We ran r²SCAN+U on SrFe2O4 in P-1 and found that its volumetric mass density is 4.77 g/cc and its E_hull (compound itself excluded from the hull) is 50 meV/atom.

We ran r²SCAN+rVV10 on CsTaTe3 in P63/mmc and found that its volumetric mass density is 6.50 g/cc, its atomisation energy per atom is 4.07 eV/atom and its density of states at the Fermi level is 0.36 per eV per atom.

We ran PBEsol, harmonic on NaInTe2 in I4/mcm (element: Na) and found that its minimum PBEsol ω_opt at Γ (< 0 if imaginary) is 46 cm^-1, its PBEsol wavenumber of the highest mode at q = 0 with no LO-TO correction is 188 cm^-1, its lowest cell-doubling zone-boundary phonon frequency from PBEsol (imaginary frequencies given as negative) is 25 cm^-1, its PBEsol minimum phonon frequency ω_min (negative if imaginary, otherwise set to 0) is 0 cm^-1, its maximum phonon frequency (PBEsol) is 193 cm^-1 and its mean vibrational frequency calculated with the PBEsol functional is 93 cm^-1.

When AgFe3Se5 in Pc is calculated with r2SCAN, the V/N is 25.6 Å^3/atom.

We ran HSE06 on CsCdBr3 in P63/mmc and found that its calculated min. direct gap is 4.14 eV. When it is measured, the optical gap is 4.1 eV (experimental value quoted from earlier work).

We ran r2SCAN on Ru2TaSn in I4/mmm and found that its volumetric mass density is 12.97 g/cc, its atomisation energy per atom is 6.27 eV/atom and its density of states at the Fermi level is 0.368 per eV per atom.

When Zr2C in R-3m is calculated with rev-vdW-DF2, the formation energy is -0.68 eV/atom.

We ran r²SCAN+rVV10 on CuMn2Se3 in Cmc21 and found that its formation energy is -0.63 eV/atom.

We ran r2SCAN on V3CrSi8 in C222 (no spin) and found that its modulus of elasticity in shear is 144 GPa and its elastic modulus is 346 GPa.

When LiCu2Ge in Fm-3m is calculated with r2SCAN, the modulus of elasticity in shear is 45 GPa and the elastic modulus is 118 GPa.

When BeP2O6 in I-42m is calculated with r2SCAN, the magnetic moment per atom is 0.00 μB/atom.

We ran PET-OMATPES scaled to r²SCAN, in a cluster expansion on structures that the potential relaxed and DFT didn't on Cu3Au-type MnNi3 and found that its order–disorder temperature TOD from a cluster expansion fitted to ML-potential energies and scaled to DFT is 2410 K, its complete disordering temperature (MLIP-based cluster expansion, scaled to DFT) is 2460 K, its fractional antisite occupancy at 1000 K from a cluster expansion fitted to a machine-learning interatomic potential and scaled to DFT is 0.1 % and its DFT-scaled ordering energy (ML potential cluster expansion) is 117 meV/atom.

When Li2BaAs2 in I4/mmm is calculated with r2SCAN, the optical dielectric constant calculated with r2SCAN is 9.98.

We ran r2SCAN on MnFe3Si2 in P-3m1 and found that its site magnetic moment (max.) is 2.75 μ_B, its saturation magnetization is 0.56 T, its magnitude of the spin polarisation P at the Fermi energy is 74 % and its energetic preference for ferromagnetism over the lowest-lying alternative ordering is 4 meV per magnetic atom.

We ran r2SCAN on LiNiF3 in R3c and found that its volumetric mass density is 4.08 g/cc, its E_hull (compound itself excluded from the hull) is 8 meV/atom and its atomisation energy per atom is 4.39 eV/atom.

When elpasolite Rb2KYF6 in Fm-3m is calculated with HSE06, the calculated energy gap is 8.13 eV.

When LiNbF6 in C2/m is calculated with r2SCAN, the V/N is 14.1 Å^3/atom.

We ran r2SCAN on LaIr2Ge2 in C2/m (no spin) and found that its volumetric mass density is 10.75 g/cc, its atomisation energy per atom is 5.80 eV/atom and its density of states at the Fermi level is 0.589 per eV per atom.

We ran r2SCAN on MnFe3Si in R3m and found that its V/N is 11.5 Å^3/atom.

When Li2VIO7 in P-1 is calculated with r²SCAN+U, the formation energy is -1.55 eV/atom.

When Li5V2Mo3O10 in C2/m is calculated with r²SCAN+U+rVV10, the V/N is 9.6 Å^3/atom.

When CaTiGeO5 in C2/c is calculated with r²SCAN+U, the V/N is 12.1 Å^3/atom.

We ran PBE on CoBe5 in F-43m and found that its volumetric mass density is 3.57 g/cc, its E_hull (compound itself excluded from the hull) is -5 meV/atom, its atomisation energy per atom is 4.14 eV/atom and its density of states at the Fermi level is 0.47 per eV per atom. In experiments on CoBe5 (phase not stated), the density is 3.446 g/cm³ (X-ray density).

When IrAu3Zn4 in Pmm2 is calculated with r2SCAN, the magnetic moment per atom is 0.00 μB/atom.

When Cs4AsI in P21/m is calculated with r²SCAN+rVV10, the volumetric mass density is 4.32 g/cc, the E_hull (compound itself excluded from the hull) is 14 meV/atom and the atomisation energy per atom is 2.17 eV/atom.

We ran r2SCAN on Hf2Nb2N3 in R-3m and found that its magnetic moment per atom is 0.00 μB/atom.

When Na2CoO3 in Cmc21 is calculated with r²SCAN+U+rVV10, the formation energy is -1.35 eV/atom.

We ran r2SCAN on Rh5Ga2As in Pbam and found that its volumetric mass density is 10.85 g/cc, its E_hull (compound itself excluded from the hull) is 12 meV/atom, its atomisation energy per atom is 5.02 eV/atom and its density of states at the Fermi level is 0.67 per eV per atom.

We ran r2SCAN on YZnSi in P63/mmc and found that its K0 is 92 GPa.

When La3CI6 in P-1 is calculated with r2SCAN, the optical dielectric constant calculated with r2SCAN is 4.95.

When Co6P in P4/mmm (transition: Curie) is calculated with PBE force theorem, the Curie-Weiss temperature ΘCW from force-theorem exchange parameters is 1103 K, the width of the magnon spectrum from force-theorem calculations is 687 meV and the spin-wave stiffness D from the magnetic force theorem is 453 meV Å².

When CsMnF4 in P4/n is calculated with r2SCAN, the volumetric mass density is 4.37 g/cc, the E_hull (compound itself excluded from the hull) is -9 meV/atom and the atomisation energy per atom is 4.25 eV/atom.